A sheet of Sn3S2Se4 (R3) (2 layers) was studied in PBE+D3(BJ) (remark: doubtful), where its E_vac − E_VBM equals 6.2 eV.

A freestanding sheet of MoW2S4Se2 (Cm, No. 8) (1L) was studied in rev-vdW-DF2, where its calculated VBM–CBM gap equals 1.8 eV.

Within PBE, Ti2Hf2C3N (R-3m, No. 166) is found to have an electronic density of states near the Fermi level (within about 0.4 eV) of 0.160 states/eV per atom.

Tin substituting for arsenic in ordered Al0.75In0.25As (P-43m, No. 215) (1 in every 16 substituted) was studied in PBE, where its cell parameter a equals 5.872 Å, its average of the 4 shortest interatomic distances from the doping site equals 2.664 Å and its per-atom volume change ΔV/V0 equals 1.756 %.

Within PBEsol, the (11-20) face of AlBP2 (P3m1, No. 156) (3.5 Å thick) is found to have a mean nearest-neighbour distance of 1.976 Å, a vertical distance between the film's topmost and bottommost nuclei of 2.493 Å and a smallest interatomic separation of 1.855 Å.

A (100) film of Pd2Ni3 (about 7 Å thick ({211} on the underlying cubic axes), with Au for the outermost Pd) was studied in PBE, where its calculated VBM–CBM gap equals 0.0 eV.

The (001) surface of RbBSe3 (P21/c) (8.9 Å film) was studied in r2SCAN, where its conduction band minimum below the vacuum level equals 2.8 eV.

Within PBE, a sheet of GaTe is found to have a conduction band minimum below the vacuum level of 3.7 eV.

The (010) face of ordered In0.75Ga0.25Sb (Cm, No. 8) (4.6 Å thick) was studied in LDA, where its E_vac − E_VBM equals 5.0 eV.

The (0001) face of elemental ruthenium (Ru) (4.3 Å thick) was studied in LDA, where its work function Φ equals 5.4 eV. Experimentally, the (0001) surface of Ru (P63/mmc) has a work function of 5.52 eV (single crystal, (0001) face, photoemission).

The (100) face of ordered Ga0.5Al0.5N (Pmn2_1, No. 31) (7.9 Å thick) was studied in LDA, where its E_vac − E_VBM equals 6.0 eV.

Within PBE+D3(BJ), niobium substituting for vanadium in VMoS3Se (P3m1, No. 156) (1 in every 4 substituted) is found to have a cell parameter a of 3.196 Å, a cell parameter along the c axis of 12.09 Å, an average of the 6 shortest interatomic distances from the doping site of 2.482 Å and a per-atom volume change ΔV/V0 of 1.584 %.

Within optB88-vdW, the (001) face of MnP-type nickel monosilicide (5.5 Å thick) (remark: doubtful: it includes the strain energy of another functional's geometry) is found to have an E_surf of 2.0 J/m2.

Within HSEsol, ordered Sn0.5Si0.5O2 (C2, No. 5) is found to have a calculated minimum direct band gap of 4.458 eV.

The (111) face of diamond (carbon) (d_slab = 4.1 Å, hydrogen termination) was studied in HSE06, where its calculated VBM–CBM gap equals 3.9 eV. Experimentally, bulk C (diamond, Fd-3m) has a band gap of 5.47 eV.

Within PBE, a freestanding sheet of PbFCl-type PbFI (2L) is found to have a conduction band minimum below the vacuum level of 4.1 eV.

Within AM05, BaMg2Zn2Si3 (P-4m2) is found to have an electronic density of states near the Fermi level (within about 0.4 eV) of 0.176 states/eV per atom.

The (101) surface of α-cristobalite-like CO2 (P41212) (9.9 Å film) was studied in r2SCAN, where its calculated minimum direct band gap equals 5.518 eV.

Within PBEsol, the (11-20) face of GaIn2Sb3 (P3m1, No. 156) (4.5 Å thick) is found to have an E_vac − E_VBM of 4.8 eV.

A (001)-oriented slab of FeNi (film thickness ~8 Å, {311}-oriented with respect to the parent cubic axes) was studied in PBEsol, where its electronic density of states near the Fermi level (within about 0.2 eV) equals 0.907 states/eV per atom, its spin polarization ratio near the Fermi energy equals -62.92 % and its maximum local spin moment equals 2.881 μB.

A freestanding sheet of BiSbSeTe2 (R3m, No. 160) (1L) was studied in HSE06 (remark: doubtful), where its conduction band minimum below the vacuum level equals 4.3 eV.

SnSi2Ge3 (P3m1, No. 156) was studied in LDA, where its electronic density of states near the Fermi level (within about 0.4 eV) equals 0.065 states/eV per atom, its polycrystalline shear modulus in the Voigt-Reuss-Hill approximation equals 49.59 GPa, its Hill Young's modulus EH equals 121.2 GPa, its elastic stiffness c11 equals 142.9 GPa, its elastic stiffness c12 equals 40.04 GPa and its elastic stiffness c13 equals 32.51 GPa.

The (100) surface of Pd2GeSi (P21) (14.8 Å film) was studied in PW91, where its work function Φ equals 4.5 eV.

A neutral yttrium-site vacancy in CoMnY (Imma, No. 74) (36-atom cell, chemical potentials of the pure elements) was studied in PBEsol, where its formation energy E_f equals 2.1 eV.

Vanadium substituting for silicon (site 1 of 2) in GeSi2N4 (Cc, No. 9) (1 in every 8 substituted) was studied in mBJ, where its calculated E_LUMO − E_HOMO equals 1.440 eV.

Within r2SCAN, a (001)-oriented slab of Al6Co (roughly 13 Å in thickness, outermost Al sites occupied by Cu) is found to have an electronic density of states near the Fermi level (within about 0.2 eV) of 0.386 states/eV per atom.

FeNi2O4 (I41/amd) was studied in PBE (remark: doubtful), where its electronic density of states near the Fermi level (within about 0.4 eV) equals 0.813 states/eV per atom.

Within PBEsol, the (001) face of ordered NiGe0.5Si0.5 (P2_1, No. 4) (9.2 Å thick) is found to have an E_surf of 1.0 J/m2.

3C-carborundum was studied in LDA, where its cell parameter a equals 4.340 Å, its density equals 3.258 g/cm3, its mean nearest-neighbour distance equals 1.879 Å and its average nearest-neighbor distance around Si (CN = 4) equals 1.879 Å. When it is measured, a = 4.36 Å (β (cubic)) and the density is 3.21 g/cm³ (β (3C), 293 K).

Within PBEsol, aluminum substituting for carbon in LiC (Immm, No. 71) (1 in every 16 substituted) is found to have a total magnetic moment per cell of 0.988 μB and a maximum local spin moment of 0.061 μB.

Within r2SCAN+rVV10, a freestanding sheet of Sn2TaS5Se (Cm, No. 8) (2L) is found to have a calculated VBM–CBM gap of 0.0 eV.

The (001) surface of C11b NbSi2 (I4/mmm) (16.3 Å film) was studied in PW91, where its work function Φ equals 4.3 eV. Experimentally, NbSi2 (P6222) has a work function of 4.2 eV.